Simulation summary

hexagonal ScNb3Zr2 (space group P-62m, hexagonal), using the ScHf3Zr2 cell parameters by DFT (PBEsol) (remark: without LO-TO splitting) -> highest-frequency Γ mode without LO–TO splitting 209 cm⁻¹
tetragonal dilithium peroxide (LiO) (space group P4_2/mnm, tetragonal), external pressure of 3 GPa by r2SCAN meta-GGA (remark: without LO-TO splitting) -> highest-frequency Γ mode without LO–TO splitting 882 cm⁻¹ [measured: LiO (P63/mmc) at ambient pressure: highest zone-centre phonon 790 cm⁻¹ (powder, Raman)]
orthorhombic Rb2PdF3Br (space group Amm2, orthorhombic) by SevenNet-0 (machine-learned potential) (remark: without LO-TO splitting) -> highest-frequency Γ mode without LO–TO splitting 506 cm⁻¹
tetragonal BeLi2Br4 (space group I-42m, tetragonal) by DFT (PBEsol) (remark: without LO-TO splitting) -> highest-frequency Γ mode without LO–TO splitting 491 cm⁻¹
orthorhombic ZrMoS4 (space group Pmmn, orthorhombic), uniaxial [100] strain of +1.2% by GFN1-xTB (tight binding) (remark: doubtful: it relaxed to a cell whose proportions differ from the given one's by over 8%; without LO-TO splitting) -> highest-frequency Γ mode without LO–TO splitting 337 cm⁻¹
rhombohedral Ga2SeTe2 (space group R-3m, rhombohedral) by rVV10 (remark: without LO-TO splitting) -> highest-frequency Γ mode without LO–TO splitting 160 cm⁻¹
tetragonal Pb2Zn2BiSbF2 (space group P4mm, tetragonal) by PET-MAD-S 1.6 (machine-learned potential) (remark: without LO-TO splitting) -> highest-frequency Γ mode without LO–TO splitting 214 cm⁻¹
tetragonal CaFe2Si2 (space group I4/mmm, tetragonal), uniaxial [100] strain of +1% by HSE06 hybrid DFT (remark: doubtful; without LO-TO splitting) -> highest-frequency Γ mode without LO–TO splitting 371 cm⁻¹
trigonal Hf2V4CN5 (space group P3m1, trigonal) by PET-MAD-S 1.6 (machine-learned potential) (remark: without LO-TO splitting) -> highest-frequency Γ mode without LO–TO splitting 685 cm⁻¹
rhombohedral ordered Sn0.2Si0.3Ge0.5 (space group R3m, rhombohedral) by r2SCAN meta-GGA (remark: without LO-TO splitting) -> highest-frequency Γ mode without LO–TO splitting 393 cm⁻¹
tetragonal VPd7 (space group I4/mmm, tetragonal), uniaxial [110] strain of +2% by PET-OMAD-S (machine-learned potential) (remark: without LO-TO splitting) -> highest-frequency Γ mode without LO–TO splitting 238 cm⁻¹
hexagonal NbCo5 (space group P-62m, hexagonal) by HSE06 hybrid DFT (remark: doubtful: the cell isn't fully relaxed; without LO-TO splitting) -> highest-frequency Γ mode without LO–TO splitting 360 cm⁻¹
rhombohedral CuPtF6 (space group R-3, rhombohedral), uniaxial [0001] strain of -2% by r2SCAN meta-GGA (remark: without LO-TO splitting) -> highest-frequency Γ mode without LO–TO splitting 575 cm⁻¹
TiAu2Cu (space group P4/mmm) by DFT (PBEsol) (remark: without LO-TO splitting) -> highest-frequency Γ mode without LO–TO splitting 208 cm⁻¹
triclinic KAgMgSeS (space group P-1, triclinic) by r2SCAN meta-GGA (remark: without LO-TO splitting) -> highest-frequency Γ mode without LO–TO splitting 376 cm⁻¹
tetragonal KMg4SbBi2 (space group P4/mmm, tetragonal), +2.4% axial strain along [001] at fixed cross-section by WC (remark: without LO-TO splitting) -> highest-frequency Γ mode without LO–TO splitting 260 cm⁻¹